Simulation summary

[PBE+D3(BJ)] beta-gallium(II) sulfide: mean atomic volume = 21.8 Å^3/atom [experiment: volume = 21.57 Å³/atom (diffraction)]
[DFT-PBE] CdHg2SeTe2 (space group P3m1), +5.4% shear strain between [1-100] and [11-20] (remark: without LO-TO splitting): highest Γ-point phonon frequency = 148 cm-1
[DFT-r2SCAN] Li2ZrTeO6 (space group R3): lattice parameter a = 5.161 angstrom, unit cell dimension c = 13.89 angstrom, mass per unit volume = 5.110 g/cc, mean distance to the closest neighbouring atom = 1.947 angstrom [experiment: a = 5.172, c = 13.847 Å (diffraction)]
[DFT (LDA)] SnGeC14 (space group P-4m2), -0.5% biaxial strain in the (001) plane: energy difference ΔE with respect to the unstrained lattice = 0.860 meV per atom, direction-averaged in-plane stress σip (positive for tension) = -3.808 GPa
[DFT-HSE06] MoVS2Te2 (space group P3m1), +1.5% [1-100] uniaxial strain: total magnetic moment per atom = 0.17 Bohr magnetons per atom
[PBE+D3(BJ)] SnPtTe4 (space group P-3m1): mean atomic volume = 27.1 Å^3/atom
[DFT-PBEsol] vanadium monohydride (space group Fm-3m), using the CoH cell parameters (remark: without LO-TO splitting): highest Γ-point phonon frequency = 1400 cm-1
[PBE+D3(BJ)] Sb2Sc2Se3Te3 (space group Pm) (remark: doubtful: the gap is so narrow that the bands may be inverted): mh* (harmonic average over directions) = 0.544 m0